* TiMo₂ (010) surface (Fmmm), 4.6 Å thick: PBE WF 4.48 eV
* PdZn, (101)-oriented slab, thickness ≈ 9 Å, Mg substituted for the outermost Zn: LDA DOS near E_F (about ±0.2 eV) 0.309 states/eV per atom
* NiO (Fm-3m): RPBE (remark: not the ground state) net magnetic moment μ 0.94 μB/atom
* titanium monosilicide (010) surface (Cmmm), 8.2 Å thick: PBEsol DOS near E_F (about ±0.2 eV) 0.881 states/eV per atom
* GeSiO₄ (010) surface (P2₁/c), 8.7 Å thick: r²SCAN (remark: doubtful: it includes the strain energy of another functional's geometry) E_surf 1.26 J m-2
* Hf₂PtCu, (110)-oriented slab, thickness ≈ 9 Å, Au substituted for the outermost Cu: r²SCAN WF 4.15 eV
* Pt2Mo-type VNi₂ (Immm): PBE DOS near E_F (about ±0.2 eV) 0.848 states/eV per atom, average electron speed at the Fermi level 3.509 10⁵ m/s
* Hf₂ZrCN₂ (Imm2), V(C) (q = 0), 30-atom cell, chemical potentials of the pure elements: PET-OMat-S (machine-learned potential) ΔE_f 2.06 eV
* vanadium diselenide (P3̄m1), nanosheet, thickness of 4 layers: PBE+D3(BJ) (remark: not the ground state) WF 5.02 eV; vs measured: VSe2 (P-3m1): work function = 5 eV (film, 1 layer, 300 K, synchrotron photoemission)
* GaAlS₃ (R3c), S(Al) (q = 0), 40-atom cell, chemical potentials of the pure elements: LDA (remark: doubtful: it includes the strain energy of another functional's geometry) ΔE_f 4.78 eV
* rock-salt ScN (Fm-3m), neutral Sc vacancy, 54-atom cell, Sc-rich: PBEsol (remark: doubtful: it includes the strain energy of another functional's geometry) ΔE_f 9.56 eV
* RhCoAl₂ (110) surface (P4/mmm), 6.2 Å thick: PBE E_surf 1.97 J m-2
* PbSn₄Se₅ (110) surface (I4/mmm), 6.0 Å thick: r2SCAN+rVV10 computed band gap 0.83 eV
* rock-salt ZrN (Fm-3m), (001) surface, 9.1 Å film: BLYP DOS near E_F (about ±0.2 eV) 0.517 states/eV per atom
* TiSn2Se6 (C2/m): PET-MAD-S 1.6 (machine-learned potential) (remark: doubtful: it includes the strain energy of another functional's geometry) formation energy per atom -0.66 eV/atom
* Nb₃CN₂ (Amm2), Cᵢ (q = 0), supercell size: 30 atoms: r2SCAN+D3(BJ)-ATM DOS near E_F (about ±0.4 eV) 0.233 states/eV per atom